DFT results

When rhombohedral ordered AlP0.5As0.5 (space group R3m) is calculated with PBEsol, the atomic volume is 22 Å³/atom.
When monoclinic lutetium niobate (LuNbO4) (space group P2/c) is calculated with MACE-MPA-0 (machine-learned potential), the atomic volume is 12 Å³/atom.
When trigonal Ti2MoCu3 (space group P3m1) (at 15 gigapascals) is calculated with PBEsol, the atomic volume is 13 Å³/atom.
When cubic ordered Cs0.5Rb0.5CdF3 (space group Fm-3m) ([111] axis strained uniaxially by -1%) is calculated with PBE, the atomic volume is 19 Å³/atom.
We ran PBE on TiTaRu2 (space group Fm-3m) and found that its atomic volume is 15 Å³/atom.
As measured, GeO2 (P3221) has a volume of 13.54 Å³/atom (298 K, diffraction). We ran PBEsol on alpha-quartz GeO2 (space group P3221) and found that its atomic volume is 14 Å³/atom.
Measurements on unstrained PbF2 (Fm-3m) find a volume of 17.46 Å³/atom (diffraction). We ran LDA on PbF2 (space group Fm-3m) (+1.5% biaxial strain in the (111) plane) and found that its atomic volume is 16 Å³/atom.
When TiNb2Mo3N6 (space group P3m1) is calculated with PET-OMAD-S (machine-learned potential), the atomic volume is 10 Å³/atom.
When PdPtNi2O4 (space group C2/m) (+1.2% biaxial strain in the (100) plane) is calculated with MACE-MPA-0 (machine-learned potential), the atomic volume is 11 Å³/atom.
We ran PET-OMAD-S (machine-learned potential) on monoclinic YSc2AlN4 (space group P2/m) and found that its atomic volume is 11 Å³/atom.
When trigonal Cu6TeSe5 (space group P3m1) ((0001) in-plane biaxial strain of +2%) is calculated with PBE, the atomic volume is 22 Å³/atom.
We ran EAM (force field) on orthorhombic CoNi2Cu4 (space group Imm2) and found that its atomic volume is 11 Å³/atom.